Simulation summary

rhombohedral barium metatitanate (#160), under biaxial strain of -3% in the (0001) plane / GW (G₀W₀@PBE) / calculated minimum direct band gap 4.222 eV; vs experiment: unstrained BaTiO3 (tetragonal, P4mm): smallest direct gap 3.13 eV (single crystal, 298 K, from k^2 extrapolation, optical absorption edge)
AlGa2AsSb2 (#44), under biaxial strain of -3% in the (001) plane / vdW-DF-cx / calculated minimum direct band gap 0.158 eV
TaLaBa2O6 (#148) / HSE06@PBE / calculated minimum direct band gap 5.668 eV
AsP, 2D sheet, both in-plane lattice constants changed by +1.5% / PBEsol / calculated minimum direct band gap 0.838 eV
cuprous tetrachloroaluminate (CuAlCl4) (#65), under 6 GPa pressure / WC / calculated minimum direct band gap 1.642 eV; vs experiment: CuAlCl4 (P-42c) at ambient pressure: optical gap 4.39 eV (powder, diffuse reflectance)
Al2GaP3 (#156) / HSE06 / calculated minimum direct band gap 2.928 eV
VNbO5 (#8) / HSE06+D3(BJ)-ATM / calculated minimum direct band gap 3.557 eV
Ba4HfZr3O12 (Im-3m), +2% biaxial strain in the (001) plane, other dimensions held / HSE06@PBE / calculated minimum direct band gap 5.064 eV